DFT results

formula  symmetry  system  functional  remark  highest optical phonon frequency at Γ [cm^-1]  measured
LaCu2Au  P4/mmm  -  r2SCAN meta-GGA  without LO-TO splitting  144  -
rhombohedral Ge2Sn3  R3m, #160  ε_biax = +4.5% in the (0001) plane  DFT (PBEsol)  without LO-TO splitting  211  -
trigonal SnCd2S2Te  P3m1, #156  -  PET-MAD-S 1.6 (machine-learned potential)  without LO-TO splitting  233  -
rhombohedral ZnAu3Y2  R-3m, #166  -  MACE-MPA-0 (machine-learned potential)  without LO-TO splitting  170  -
hexagonal Cu2Hf  P6/mmm, #191  +2.25% biaxial strain in (0001), no Poisson relaxation  HSEsol  without LO-TO splitting  208  -
tetragonal ScY4  I4/m, #87  -  DFT (PBEsol)  without LO-TO splitting  161  -
MgB2C2  I4/mcm  -  PET-OMAD-S (machine-learned potential)  without LO-TO splitting  1423  -
tetragonal VGdO4  P4/nbm, #125  -3% [110] uniaxial strain, lateral dimensions fixed  HISS  without LO-TO splitting  895  unstrained VGdO4 (I41/a): highest zone-centre phonon = 830 cm⁻¹ (Raman)
orthorhombic WSi5C6  C222, #21  -  DFT (PBEsol)  without LO-TO splitting  817  -
tetragonal Sn2Mn2Y  I4/mmm, #139  same cell size and shape as YMn2Ge2  r2SCAN meta-GGA  without LO-TO splitting  295  -
beta-InSe  -  +2% [1-100] uniaxial strain, lateral dimensions fixed  HSE06+D3  without LO-TO splitting  226  unstrained InSe (P63/mmc): highest zone-centre phonon = 226.7 cm⁻¹ (single crystal, Raman)
zinc-blende ZnO  -  uniaxial [001] strain of +1.5%  DFT (PBEsol)  without LO-TO splitting  393  unstrained ZnO (P63mc): highest zone-centre phonon = 551.7 cm⁻¹ (single crystal, 10 K, inelastic neutron scattering)